First-principles data

Sc<sub>2</sub>S<sub>3</sub> (space group #70) by r2SCAN => formation energy -2.20 eV per atom [measured: formation enthalpy = -1171.5 kJ/mol, or -2.4284 eV/atom (298 K)]
CdCu<sub>2</sub>SiTeSe<sub>3</sub> (space group #8) by r2SCAN+rVV10 => formation energy -0.38 eV per atom
CdTi3N2 (space group P63/mmc) by r2SCAN => density 6.20 g/cm3, energy relative to the most stable decomposition products 20 meV per atom, cohesive energy (E<sub>coh</sub>) 5.50 eV per atom, DOS at the Fermi level 0.29 per eV per atom
Ni2MnGa (space group I4/mmm), (114) surface by r2SCAN => work function φ 4.40 eV
Ag<sub>3</sub>Ti (space group #129), elements: metals by PBEsol => energy cost of the most favourable interchange of two atoms of different species 1.46 eV
CoBi<sub>7</sub>Sb<sub>24</sub>S<sub>48</sub> (space group #1) by r2SCAN+rVV10 => G-modulus 16 GPa, E 40 GPa
Ni<sub>5</sub>CoTi<sub>2</sub> (space group #63) by r2SCAN => G-modulus 105 GPa, E 268 GPa
CrYB<sub>4</sub> (space group #55) by r2SCAN+rVV10 => average volume per atom 9.8 Å3/atom [measured: volume = 9.87 Å³/atom (diffraction)]
Ga<sub>2</sub>BiS<sub>4</sub> (space group #126) by r2SCAN+rVV10 => G-modulus 22 GPa, E 53 GPa
VNa<sub>2</sub>O<sub>3</sub> (space group #62) by r2SCAN+rVV10 => bulk modulus K 75 GPa
ordered KMg<sub>0.5</sub>Zn<sub>0.5</sub>F<sub>3</sub> (space group #123) by r2SCAN+rVV10, averaged at 300 K => ⟨m<sub>h</sub>*⟩ 2.15 mₑ
Pb2Bi2NiTi3O12 (space group P1) by r2SCAN+U+rVV10 => maximum atomic magnetic moment μ<sub>max</sub> 1.68 μ_B, volume magnetization μ<sub>0M</sub> 0.00 T, energy of the lowest non-ferromagnetic order relative to the ferromagnetic state -1 meV per magnetic atom